hexagonal close-packed argon, under 1 GPa; r²SCAN+D3(BJ); atomic volume: 31.3 A^3/atom
Ag6Si2O7 (silver disilicate) (space group P2/c), ε_[010] = +3%, uniaxial; r2SCAN meta-GGA; atomic volume: 13.6 A^3/atom [measured: unstrained Ag6Si2O7 (P2/c): volume 13.57 Å³/atom (diffraction)]
W5Se2 (space group I4/mmm); optB88-vdW; atomic volume: 18.0 A^3/atom
Bi2Si3O9 (space group P6_3/m), -1.5% biaxial strain parallel to (10-10); DFT (PBEsol); atomic volume: 13.4 A^3/atom
open-framework elemental silicon (Si24), ε_[001] = -0.8%, uniaxial; MS0; atomic volume: 21.5 A^3/atom [measured: unstrained Si (Fd-3m): volume 20.02 Å³/atom (diffraction)]
Zn4Au4Sr5BaAs8 (space group C2/m), under 0.5 GPa; DFT (PBEsol); atomic volume: 23.6 A^3/atom
Al2NbTi3 (space group P4/mmm); r²SCAN-L; atomic volume: 16.5 A^3/atom
Ti6C3N2 (space group C2/m), -3% biaxial strain parallel to (010); SevenNet-l3i5 (machine-learned potential); atomic volume: 10.5 A^3/atom
Co2N (dicobalt nitride) (space group Pnnm); r2SCAN meta-GGA; atomic volume: 8.9 A^3/atom [measured: volume 9.52 Å³/atom (diffraction)]
TeP2O6F2 (space group P-3), +1% biaxial strain in the (0001) plane; r²SCAN+D3(BJ); atomic volume: 14.2 A^3/atom
MnGa2S2Se2 (space group P1); PET-OMat-S (machine-learned potential); atomic volume: 24.0 A^3/atom
Mg2Li9GeO3 (space group P-3m1); DFT (PBEsol); atomic volume: 13.6 A^3/atom
SnCdPb2Te4 (space group R3m), ε_[0001] = -1.5%, uniaxial; HSE06 hybrid DFT; atomic volume: 32.0 A^3/atom
Ag7W (space group I4/mmm); PET-OMat-S (machine-learned potential); atomic volume: 17.5 A^3/atom
Ag2TeBr6 (space group R-3); HSE06+D3(BJ); atomic volume: 28.1 A^3/atom
Al5In2As4Sb3 (space group R3m), ε_[0001] = +0.75%, uniaxial; PET-OMat-S (machine-learned potential); atomic volume: 28.0 A^3/atom
RhYLiSb (space group F-43m); r²SCAN+rVV10; atomic volume: 18.0 A^3/atom
HfV2In (space group P4/mmm); PET-OMat-S (machine-learned potential) (remark: not the ground state); atomic volume: 17.4 A^3/atom
Pb2Cs4Cl4IBr3 (space group Amm2); r2SCAN meta-GGA; atomic volume: 42.3 A^3/atom
InAgIrMg (space group F-43m); MACE-MPA-0 (machine-learned potential); atomic volume: 17.4 A^3/atom
B3 aluminium arsenide, -3% biaxial strain parallel to (001); GFN1-xTB (tight binding); atomic volume: 21.1 A^3/atom [measured: unstrained AlAs (F-43m): volume 22.67 Å³/atom (diffraction)]
AuSbSe (space group C2/m); DFT (PBEsol); atomic volume: 24.9 A^3/atom
Cd2ZnCo2La4 (space group Pm), -3% biaxial strain parallel to (001); DFT (PBEsol); atomic volume: 23.1 A^3/atom
AlCuZr (space group Imma), ε_[010] = -3%, uniaxial; DFT (PBEsol); atomic volume: 15.6 A^3/atom